According to r2SCAN+SOC, Ru2Pt3 in R-3m (+2.4% biaxial strain in the (0001) plane) has a V/N of 15.0 A^3/atom.
According to MACE-MPA-0 (machine-learned potential), IrMoV$_{2}$ in P4/mmm has a V/N of 14.2 A^3/atom.
According to LDA, YPt2Pd in P4/mmm has a V/N of 16.3 A^3/atom.
At the r2SCAN+D3(BJ) level, PdNO2Cl6 in Cmmm (at 1.5 GPa) shows a V/N of 20.3 A^3/atom.
At the SG4 level, AlCa$_{3}$N$_{3}$ in P4/mmm (+2% uniaxial strain parallel to [001]) shows a V/N of 16.0 A^3/atom.
In the lab, unstrained Ag3Sb (Pmmn) shows a volume of 19.03 Å³/atom (diffraction). According to MS0, Ag3Sb in Pmmn (+0.75% biaxial strain in the (010) plane) has a V/N of 19.0 A^3/atom.
At the rVV10 level, TiZrHfTe$_{6}$ in P312 shows a V/N of 30.3 A^3/atom.
According to r2SCAN, Cu$_{2}$LaMgP$_{2}$ in P$\bar{3}$m1 has a V/N of 17.5 A^3/atom.
According to HSE12s, CuAuScMg in F$\bar{4}$3m has a V/N of 17.6 A^3/atom.
At the HSE06 level, AlGa$_{2}$InSb$_{4}$ in Amm2 shows a V/N of 30.5 A^3/atom.
Measurements on Sn6SiO8 (P63mc) find a volume of 18.77 Å³/atom (diffraction). According to MACE-MPA-0 (machine-learned potential), Sn$_{6}$SiO$_{8}$ in F$\bar{4}$3m has a V/N of 19.0 A^3/atom.
According to CAM-B3LYP, Lu$_{3}$K$_{3}$SeS$_{5}$ in P31m has a V/N of 26.1 A^3/atom.
Measurements on PtGe2 (Pnnm) find a volume of 17.39 Å³/atom (diffraction). According to r2SCAN, PtGe$_{2}$ in Pnnm has a V/N of 17.7 A^3/atom.
When Pt2Ta (Cmcm) is measured, the volume is 15.90 Å³/atom (diffraction). According to r2SCAN, Pt$_{2}$Ta in Cmcm has a V/N of 16.1 A^3/atom.
Experiment gives Al3Ta (I4/mmm) a volume of 15.75 Å³/atom (293 K, diffraction). At the SCAN+rVV10 level, L12 Al$_{3}$Ta shows a V/N of 15.5 A^3/atom.
At the PBEsol level, ZnMgLa$_{2}$N in P4/mmm (external pressure of 4.5 GPa) shows a V/N of 20.7 A^3/atom.
At the PET-MAD-S 1.6 (machine-learned potential) level, GaCdMg$_{2}$Ba in I4mm shows a V/N of 27.6 A^3/atom.
At the GAM level, CuF$_{3}$ in P6$_{3}$22 shows a V/N of 11.5 A^3/atom.
According to HISS, Al$_{2}$In$_{3}$N$_{3}$As$_{2}$ in R3m has a V/N of 17.6 A^3/atom.
According to MS2, KCsBrI in R3m (+2% uniaxial strain parallel to [0001]) has a V/N of 46.9 A^3/atom.
According to AM05, BaGeP2Se8 in C2/m has a V/N of 25.8 A^3/atom.
At the GAM level, PbSn$_{4}$SeTe$_{4}$ in Cm (remark: doubtful: it relaxed to a cell whose proportions differ from the given one's by over 8%) shows a V/N of 38.7 A^3/atom.
At the r2SCAN+D3(BJ) level, OsRbF$_{6}$ in R$\bar{3}$m shows a V/N of 16.1 A^3/atom.
According to LDA, PbZn3SSe3 in Cm has a V/N of 23.6 A^3/atom.
At the HISS+SOC level, AuPt$_{2}$Hf in I4/mmm shows a V/N of 16.4 A^3/atom.
In experiments on CuC4N2H4Cl2 (C2/m) at ambient pressure, the volume is 11.75 Å³/atom (295 K, diffraction). According to r2SCAN+D3(BJ), CuC$_{4}$N$_{2}$H$_{4}$Cl$_{2}$ in C2/m (external pressure of 1.5 GPa) has a V/N of 10.7 A^3/atom.
At the r2SCAN+rVV10 level, ZrSSe in P3m1 shows a V/N of 24.3 A^3/atom.
At the PBEsol level, HfNaKF$_{6}$ in P312 shows a V/N of 17.7 A^3/atom.
At the HSE06 level, InTi$_{2}$TaB in P4/mmm shows a V/N of 16.1 A^3/atom.
Experiment gives unstrained PtSi (Pnma) a volume of 14.79 Å³/atom (diffraction). According to r2SCAN+SOC, orthorhombic PtSi in Pnma (-1% uniaxial strain parallel to [001]) has a V/N of 15.0 A^3/atom.
At the r2SCAN level, Li$_{2}$NaKTe$_{2}$ in P4mm shows a V/N of 27.7 A^3/atom.
According to HSE06, Li3CuCl4 in I-42m has a V/N of 20.4 A^3/atom.